Calculated properties

We ran Boltzmann equation in the hybrid HSE06 on the potassium copper zirconium telluride KCuZrTe3 (space group P21/m, no. 11) (temperature: 300) and found that its orientationally averaged κ_ph at room temperature from the BTE with HSE06 force constants is 0.97 W/m·K, its min. principal κ_L (300 K, BTE, HSE06) is 0.35 W/m·K, its ratio of maximum to minimum directional lattice thermal conductivity at room temperature from the Boltzmann transport equation with HSE06 is 4.94, its average phonon broadening relative to mode frequency at room temperature from the BTE with the HSE06 hybrid functional is 3.82 % and its ratio of coherences' conductivity κ_C to total lattice thermal conductivity at room temperature (Boltzmann equation, HSE06) is 14.73 %. When TaLiTeO6 (space group R3, no. 146) is calculated with r²SCAN, the largest eigenvalue of κ_lat (r2SCAN, phonon BTE, T = 300 K) is 17.11 W/m·K. We ran r²SCAN on YCo3Ni2 intermetallic (space group Cmmm, no. 65) and found that its mass per unit volume is 7.77 g/cm^3, its formation energy with respect to competing phases is 58 meV/atom, its cohesive energy (E_coh) is 4.74 eV/atom and its D(E_F) is 0.79 per eV per atom. We ran r²SCAN on wolframite-type nickel tungstate (remark: without LO-TO splitting) and found that its top zone-centre optical mode is 874 cm⁻¹. Measurements on NiWO4 (P2/c) find a highest zone-centre phonon of 890 cm⁻¹ (wolframite, monoclinic P2/c, powder, Raman spectroscopy). We ran DD-r2SCANH with spin-orbit coupling on ordered Hf0.25Zr0.75O2 (space group I-42m, no. 121) and found that its theoretical band gap is 6.5 eV. We ran r²SCAN on the (110) facet of brownmillerite-type GaMnSr2O5 and found that its surface energy γ is 1.2 J m⁻². When the lead scandium selenide PbSc2Se4 (space group Pnma, no. 62) is calculated with HSE06, the theoretical minimum vertical gap between the valence and conduction bands is 2.20 eV. When Fe5SiO8 (space group P21/c, no. 14) is calculated with r2SCAN+U with the gap of HSE06, with independent particles, the k_film(248 nm) is 0.60 and the 248 nm refractive index (RI) of the film is 2.14.